First-principles data

CdHgSeTe in P3m1 / PET-OMat-S (machine-learned potential) / bulk modulus: 37 GPa
InN in F-43m / DFT-LDA / energy relative to the wurtzite structure: 10.73 meV/atom
FeAu2Cu in C2/m, at 3 GPa / revPBE / magnetic moment: 0.74 μB per atom
BeO in P42/mnm, -1% biaxial strain in the (001) plane / r2SCAN meta-GGA (remark: without LO-TO splitting) / highest zone-center phonon: 1002 cm⁻¹; vs experiment: unstrained BeO (bromellite, P63mc): highest zone-centre phonon = 1097 cm⁻¹ (Raman)
h-ScN in P63/mmc, -3% uniaxial strain along [0001] / DFT (PBEsol) / mean transverse strain: 0.706 %
YYbAl2O6 in P-3m1 / DFT (PBEsol) (remark: without LO-TO splitting) / highest zone-center phonon: 844 cm⁻¹
Co in Fm-3m / r2SCAN meta-GGA / magnetic moment: 1.84 μB per atom; vs experiment: saturation moment per atom = 1.7 μB (close-packed cubic)
SnSi2 in P3m1 / r2SCAN meta-GGA / volume: 24.7 Å³ per atom
LaYH6O6 in P-6, -1.2% biaxial strain in the (0001) plane / DFT (PBE) / hole mass (harmonic mean over directions): 1.026 m_e
PdRuSi2 in Pmc21 / SevenNet-l3i5 (machine-learned potential) / formation energy: -0.61 eV per atom
CsCl-type SiRu / rev-vdW-DF2 / bulk modulus: 260 GPa
In3Al3Sb3PAs2 in Cm, at 1 GPa / DFT (PBEsol) / volume: 27.4 Å³ per atom
Lu2YSc3O9 in P3m1, -1.5% biaxial strain in the (0001) plane / MS2 (remark: doubtful: the cell isn't fully relaxed) / electron effective mass: 1.32 electron masses
orthorhombic perovskite KNbO3, started as Amm2 / MACE-MPA-0 (machine-learned potential) / volume: 13.7 Å³ per atom; vs experiment: volume = 12.94 Å³/atom (diffraction)
Ga2PAs in Pmn21 / DFT-LDA / calculated smallest direct gap: 1.016 eV; vs experiment: GaP0.5As0.5 (alloy, F-43m): smallest direct gap = 2.04 eV (polycrystal, 1e+17 carriers per cm³, 300 K, electroreflectance)
1T-HfS2 in P-3m1, -2.4% biaxial strain in the (0001) plane / PBE+D3(BJ) / lattice constant a: 3.512 Å / lattice constant c: 5.803 Å / density: 6.500 g/cm³ / mean distance to the nearest neighbour: 2.518 Å / shortest distance from Hf to its first shell of neighbours: 2.518 Å / longest distance from Hf to its first shell of neighbours: 2.518 Å; vs experiment: unstrained HfS2 (hexagonal, P-3m1): a = 3.64, c = 5.84 Å, density = 6.03 g/cm³ (theoretical density)